Computed values

Task: estimate the PBEsol result for CaSrTi2O6 (Fm-3m).
Answer: theoretical Eg 1.83 eV

Task: estimate the PBEsol result for cubic terbium dihydride (-1.5% (111) biaxial strain) (remark: not the ground state).
Answer: theoretical Eg 0.00 eV

Task: estimate the LDA result for CoCO3 (cobalt carbonate) (R-3c, no. 167) (spin-unpolarized).
Answer: theoretical Eg 0.00 eV

Q: What does PBE0 give for In2O3 (indium(III) oxide) (Pbca, no. 61) (shear strain of +2.25% between the [100] and [001] directions) (remark: doubtful: the step to a band edge, which was taken from another method's bands, may not hold here)?
A: The theoretical Eg is 3.34 eV.
Experiment gives unstrained In2O3 (cubic, Ia-3) a band gap of 2.8 eV (direct).

Task: estimate the r²SCAN+D3(BJ) result for TaSnTe4 (P2/m, no. 10).
Answer: theoretical Eg 0.00 eV

Task: estimate the GW (G0W0 from PBE) result for Ge5Si (P3m1, no. 156) (P = 1.5 GPa).
Answer: theoretical Eg 0.71 eV

Q: What does PBE+D3(BJ) give for WSSe (Cm) (-0.8% biaxial strain in the (100) plane)?
A: The theoretical Eg is 0.85 eV.
When WSSe (P3m1) is measured, the optical gap is 1.84 eV (film, 1 layer, photoluminescence band centre).

Q: What does HSE06 give for BiScO3 (R3c) (on the lattice of BiFeO3)?
A: The theoretical Eg is 4.07 eV.

Q: What does WC give for a two-dimensional crystal of Bi2Se2Te?
A: The theoretical Eg is 1.13 eV.

Task: estimate the PBE0@PBE result for Hg2BrI (I4mm).
Answer: theoretical Eg 2.81 eV

Q: What does PBE+D3(BJ) give for MoReS4 (C2/m, no. 12) (ε = +2% along [001], all other strain components zero)?
A: The theoretical Eg is 0.00 eV.

Task: estimate the PBE result for Au4C3 (R-3m) (at 7.5 GPa).
Answer: theoretical Eg 0.00 eV

Task: estimate the GW (G0W0 from PBE) result for zinc-blende gallium phosphide.
Answer: theoretical Eg 2.20 eV
In experiments on it, the band gap is 2.27 eV (zincblende, 300 K).

Q: What does LDA give for HfSn3S2Se6 (P3m1, no. 156) (+0.8% (0001) biaxial strain)?
A: The theoretical Eg is 0.41 eV.

Task: estimate the vdW-DF-C09 result for calcite-type aluminum orthoborate (under biaxial strain of +3% in the (0001) plane, other dimensions fixed).
Answer: theoretical Eg 5.50 eV

Task: estimate the HSE06@PBE result for YTaBr2Cl6 (P1, no. 1) (+0.5% [001] uniaxial strain).
Answer: theoretical Eg 3.00 eV

Task: estimate the HSE06@PBE result for NbSe2Br2 (C2/m) (+3.6% biaxial strain in the (001) plane).
Answer: theoretical Eg 1.18 eV

Task: estimate the r2SCAN result for 51R-silicon carbide (R3m, no. 160) (+0.75% [0001] uniaxial strain).
Answer: theoretical Eg 2.33 eV
As measured, unstrained SiC (4H, P63mc) has a band gap of 3.26 eV (below 5 K).

Q: What does AM05 give for Ga2CS (R3m) (+1% uniaxial strain along [0001])?
A: The theoretical Eg is 0.85 eV.

Q: What does PBE give for ScLuAl2O6 (I-42m, no. 121)?
A: The theoretical Eg is 3.02 eV.

Q: What does rev-vdW-DF2 give for ordered W0.5Mo0.5O3 (Pm, no. 6) (+1.2% (001) biaxial strain)?
A: The theoretical Eg is 1.54 eV.

Task: estimate the LDA result for Sc3AlSi (Pm-3m).
Answer: theoretical Eg 0.00 eV

Task: estimate the r2SCAN result for ordered Cd0.5Hg0.5S0.5Se0.5 (R3m, no. 160) (under biaxial strain of -4.5% in the (0001) plane, other dimensions fixed).
Answer: theoretical Eg 0.31 eV

Task: estimate the WC result for NbW (Cmmm, no. 65).
Answer: theoretical Eg 0.00 eV

Q: What does r2SCAN give for ordered GeS0.5Se0.5 (Pmc2_1, no. 26) (-1.5% (001) biaxial strain)?
A: The theoretical Eg is 0.70 eV.
In the lab, unstrained GeS0.5Se0.5 (alloy, Pnma) shows a band gap of 1.28 eV (optical absorption).

Q: What does PBE give for LaIr3 (R-3m) (at 12 GPa)?
A: The theoretical Eg is 0.00 eV.
Experiment gives LaIr3 (R-3m) at ambient pressure a band gap of 0 eV (a metal, no gap).

Task: estimate the revPBE result for InAg7O4 (C2/m, no. 12) (remark: doubtful: the gap is so narrow that the bands may be crossed or inverted).
Answer: theoretical Eg 0.04 eV

Task: estimate the r2SCAN result for Mn5FeGe2 (Amm2, no. 38).
Answer: theoretical Eg 0.00 eV

Task: estimate the r²SCAN+D4 result for chalcopyrite magnesium silicon nitride (I-42d, no. 122) (-2.4% (001) biaxial strain).
Answer: theoretical Eg 4.00 eV
Experiment gives unstrained MgSiN2 (wurtzite-type superstructure, orthorhombic, Pna21) a band gap of 5.6 eV (powder, X-ray absorption and emission spectroscopy).

Task: estimate the GW (G0W0 from PBE) result for GaN (gallium nitride) (P6_3/mmc, no. 194).
Answer: theoretical Eg 2.41 eV
In experiments on GaN (phase not stated), the band gap is 3.5 eV (direct, at low temperature).

Q: What does r2SCAN give for K5AgSe3 (P-62m, no. 189)?
A: The theoretical Eg is 1.44 eV.

Q: What does PBE give for a two-dimensional crystal of BiAsSe2Te?
A: The theoretical Eg is 0.88 eV.